First-principles data

| Formula | Space group | Case | observed | Functional | Remark | Result |
|---|---|---|---|---|---|---|
| FeNiZnSn | P4mm | (110) surface, 8.6 Å film | - | WC | - | density of electronic states g(E) within roughly 0.2 eV on either side of the Fermi level 0.554 states/eV per atom; spin polarization near the Fermi level -25.24 %; largest on-site spin moment 2.771 Bohr magnetons |
| Mn2As | - | (100) film, about 7 Å thick | - | PW91 | - | density of electronic states g(E) within roughly 0.2 eV on either side of the Fermi level 0.714 states/eV per atom; spin polarization near the Fermi level -0.68 %; largest on-site spin moment 2.902 Bohr magnetons |
| Hf2CN | Pmmn | (010) surface, 4.6 Å film | - | PBEsol | - | density of electronic states g(E) within roughly 0.2 eV on either side of the Fermi level 0.344 states/eV per atom |
| TiSnSSe₃ | Cm, monoclinic | 2D sheet, 3-layer stack | - | PBE+D3(BJ) | - | density of electronic states g(E) within roughly 0.2 eV on either side of the Fermi level 0.233 states/eV per atom |
| Pd₂PtCo₃O₆ | - | (100) thin film, around 13 Å in thickness, indices relative to the ordered structure's axes, outermost O exchanged for S | - | LDA | - | density of electronic states g(E) within roughly 0.2 eV on either side of the Fermi level 0.381 states/eV per atom |
| (112̄0) WC-type NbN surface | - | film thickness 5.9 Å | - | PBE | - | density of electronic states g(E) within roughly 0.2 eV on either side of the Fermi level 0.623 states/eV per atom |
| ThCr2Si2-type BaRh2As2 | I4/mmm | (101) surface, 7.7 Å film | - | PBEsol | - | density of electronic states g(E) within roughly 0.2 eV on either side of the Fermi level 0.285 states/eV per atom |
| (001) delta-HfN surface | - | film thickness 9.1 Å | - | PBE | - | density of electronic states g(E) within roughly 0.2 eV on either side of the Fermi level 0.454 states/eV per atom |
| GeSb2Te4 | R-3m | - | - | r2SCAN | doubtful | density of electronic states g(E) within roughly 0.2 eV on either side of the Fermi level 0.313 states/eV per atom |
| Cu3Al | Pmmn | (001) surface, 13.7 Å film | - | r2SCAN | - | density of electronic states g(E) within roughly 0.2 eV on either side of the Fermi level 0.291 states/eV per atom |
| NbSiAs | - | (100) thin film, ≈10 Å thick, As → N substitution at the outermost As sites | - | PBE | - | density of electronic states g(E) within roughly 0.2 eV on either side of the Fermi level 0.388 states/eV per atom |
| YSc | P6̄m2, hexagonal | - | - | LDA | - | density of electronic states g(E) within roughly 0.2 eV on either side of the Fermi level 1.955 states/eV per atom; Fermi velocity averaged over the Fermi surface 2.369 10⁵ m/s |
| AgCuAl | P3m1 | - | - | PBEsol | - | density of electronic states g(E) within roughly 0.2 eV on either side of the Fermi level 0.304 states/eV per atom; Fermi velocity averaged over the Fermi surface 9.261 10⁵ m/s; G_Hill 39.27 GPa; Young's modulus (Voigt–Reuss–Hill average) 106.2 GPa; stiffness matrix element C11 176.0 GPa; stiffness matrix element C12 98.85 GPa |
| D022 VPt₃ | - | - | VPt3 (phase not stated): ordered moment = 1 μB (for V, 1.7 K, atomically ordered) | r2SCAN | - | density of electronic states g(E) within roughly 0.2 eV on either side of the Fermi level 0.748 states/eV per atom; Fermi velocity averaged over the Fermi surface 3.980 10⁵ m/s; spin polarization near the Fermi level 41.97 %; largest on-site spin moment 1.230 Bohr magnetons |
| Sn₂WCrS₈ | Pmm2, orthorhombic | 2D sheet, 2-layer stack | - | rev-vdW-DF2 | - | density of electronic states g(E) within roughly 0.2 eV on either side of the Fermi level 0.424 states/eV per atom |
| (001) bcc Sr surface | - | film thickness 11.7 Å | - | LDA | - | density of electronic states g(E) within roughly 0.2 eV on either side of the Fermi level 1.541 states/eV per atom |
| NbSSe | P6₃mc, hexagonal | 2D sheet, layer count 1 | - | rev-vdW-DF2 | - | density of electronic states g(E) within roughly 0.2 eV on either side of the Fermi level 0.940 states/eV per atom |
| (110) PbGe surface | F4̄3m, cubic | film thickness 9.1 Å | - | PBEsol | doubtful | density of electronic states g(E) within roughly 0.2 eV on either side of the Fermi level 0.171 states/eV per atom |
| Ni₂B | I4/mcm, tetragonal | - | - | PBE | - | density of electronic states g(E) within roughly 0.2 eV on either side of the Fermi level 0.606 states/eV per atom |
| Ta2TiC3 | P-3m1 | (10-10) surface, 10.8 Å film | - | WC | - | density of electronic states g(E) within roughly 0.2 eV on either side of the Fermi level 0.295 states/eV per atom |
| L12 Au₃Ag | Pm3̄m, cubic | - | - | AM05 | - | density of electronic states g(E) within roughly 0.2 eV on either side of the Fermi level 0.262 states/eV per atom; Fermi velocity averaged over the Fermi surface 10.59 10⁵ m/s |
| NiZn | - | (110) thin film, ~12 Å thick | - | LDA | doubtful | density of electronic states g(E) within roughly 0.2 eV on either side of the Fermi level 0.413 states/eV per atom |
| ordered PtSe₁.₅Te₀.₅ | P3m1, trigonal | 2D sheet, 3-layer stack | - | PW91 | - | density of electronic states g(E) within roughly 0.2 eV on either side of the Fermi level 0.271 states/eV per atom |
| Co₂ZrSi₂ | I4/mmm, tetragonal | - | - | vdW-DF-cx | - | density of electronic states g(E) within roughly 0.2 eV on either side of the Fermi level 0.508 states/eV per atom |
| α-NaFeO2 | R-3m | (11-20) surface, 6.1 Å film | - | PBE | not the ground state; doubtful | density of electronic states g(E) within roughly 0.2 eV on either side of the Fermi level 0.258 states/eV per atom |
| MoGeSi | I4mm, tetragonal | - | - | LDA | - | density of electronic states g(E) within roughly 0.2 eV on either side of the Fermi level 0.147 states/eV per atom; Fermi velocity averaged over the Fermi surface 4.311 10⁵ m/s |
| (110) Li₂PdAl surface | F4̄3m, cubic | film thickness 6.5 Å | - | r2SCAN | doubtful | density of electronic states g(E) within roughly 0.2 eV on either side of the Fermi level 0.472 states/eV per atom |
| (100) SrAg₂Si₂ surface | I4/mmm, tetragonal | film thickness 6.5 Å | - | LDA | doubtful | density of electronic states g(E) within roughly 0.2 eV on either side of the Fermi level 0.371 states/eV per atom |
| CrAu₄ | I4/m, tetragonal | - | ordered moment = 3.2 μB (Au4X structure, for Cr, literature magnetic measurement) | LDA | - | density of electronic states g(E) within roughly 0.2 eV on either side of the Fermi level 0.567 states/eV per atom; spin polarization near the Fermi level 36.78 %; largest on-site spin moment 3.373 Bohr magnetons |
| Fe₃Co | - | (010) thin film, ≈8-Å-thick layer, film plane {110} in the underlying cubic frame, outermost Co exchanged for Cu | - | PBE | - | density of electronic states g(E) within roughly 0.2 eV on either side of the Fermi level 0.867 states/eV per atom; spin polarization near the Fermi level -44.64 %; largest on-site spin moment 2.726 Bohr magnetons |
| fluorite-type CoSi2 | Fm-3m | - | - | r2SCAN | - | density of electronic states g(E) within roughly 0.2 eV on either side of the Fermi level 0.320 states/eV per atom; Fermi velocity averaged over the Fermi surface 7.922 10⁵ m/s |
| (111) fcc Ni surface | - | film thickness 8.0 Å | - | r2SCAN | - | density of electronic states g(E) within roughly 0.2 eV on either side of the Fermi level 1.186 states/eV per atom; spin polarization near the Fermi level -75.59 %; largest on-site spin moment 0.805 Bohr magnetons |